First-principles data

orthorhombic Co2P / MACE-MPA-0 (machine-learned potential) / volume: 11 Å^3/atom [measured: volume = 10.92 Å³/atom (diffraction)]
L10 CoPt in P4/mmm, (110) surface, 9.4 Å film / DFT-PBEsol / WF: 5.2 eV
Al4P2AsSb in R3m, Te replacing Sb (Te_{Sb}), 1 out of 4 / DFT (LDA) (remark: doubtful: it includes the strain energy of another functional's geometry) / ΔE_sub: 0.0 eV
Ge3SiC in Cm / PBE+D3(BJ) / density of states within about 0.4 eV of the Fermi energy: 0.074 states/eV per atom
CuAl3 in Pm-3m / EAM (force field) / volume: 14 Å^3/atom
CdSnS2 in R3m, nanosheet, 3-layer / PBE0@PBE (remark: doubtful) / electron affinity: 5.2 eV
CaCd2C3N6 in C2/m / DFT-r2SCAN / volume: 14 Å^3/atom
hcp Pd (10-10) in P63/mmc, thickness t = 9.4 Å / DFT-r2SCAN (remark: doubtful: it includes the strain energy of another functional's geometry) / surface formation energy: 1.5 J m⁻² [measured: Pd (fcc, Fm-3m): mean surface energy = 2.1 J/m²]
SnSiGe2 in P63mc, (10-10) surface, 14.3 Å film, hydrogen-capped / DFT-PBE / ionization energy: 4.3 eV
ordered Al0.25Ga0.75P in P-43m / DFT-PBE / volume: 21 Å^3/atom
Mg4P2Se in P4/mmm, Sb replacing Mg (Sb_{Mg}) (next to 2 P and 2 Se), 1 out of 16 / DFT-PBEsol / density of states within about 0.4 eV of the Fermi energy: 0.335 states/eV per atom
AgAl (11-20) in P-6m2, thickness t = 8.8 Å / DFT-PBE / density of states within about 0.2 eV of the Fermi energy: 0.418 states/eV per atom
HfZrN in Pmn21, (100) surface, 6.6 Å film / r2SCAN+SOC / WF: 3.1 eV
SnO in Pmn21, sheet, 2 layers / rev-vdW-DF2 / electron band mass: 0.41 m_0
In3AlP3Sb in Amm2, neutral In on the Sb site (In_{Sb}), 32 atoms per supercell / LAK (remark: doubtful: the moment doesn't fit the electron count, so bands are partly filled on this k-mesh) / total magnetization of the cell: 0.667 Bohr magnetons / maximum atom-resolved spin moment: 0.096 Bohr magnetons
HfTe2 in P-3m1, nanosheet, 4-layer / DFT (LDA) / density of states within about 0.2 eV of the Fermi energy: 0.306 states/eV per atom
ordered Ga0.2Al0.8As (100) in Imm2, thickness t = 6.0 Å / DFT-PBEsol / ⟨dNN⟩: 2.450 Å / film thickness t from the outermost nuclear positions: 4.516 Å / minimum distance between any two atoms: 2.434 Å
Pd2Au3Ag (010) in C2/m, thickness t = 12.8 Å / DFT-r2SCAN / surface formation energy: 1.4 J m⁻²
Bi2Sb2SeTe5 in Pm / DFT (LDA) (remark: doubtful: the gap is so narrow that the bands may be crossed or inverted) / computed band gap: 0.1 eV
B1 KF (001), thickness t = 10.8 Å / DFT-PBE / ⟨dNN⟩: 2.684 Å / film thickness t from the outermost nuclear positions: 8.117 Å / minimum distance between any two atoms: 2.680 Å
CoPdNiSi6 (100) in Imm2, thickness t = 7.7 Å / DFT-PBEsol / computed band gap: 0.0 eV
ordered Sn0.75Ge0.25F2 in C2 / DFT-PBEsol / volume: 17 Å^3/atom
GeSiO4 in Pc / DFT-PBE / minimum distance between any two atoms: 1.625 Å
tetragonal CrB (110), thickness t = 5.1 Å / DFT-r2SCAN / density of states within about 0.4 eV of the Fermi energy: 0.674 states/eV per atom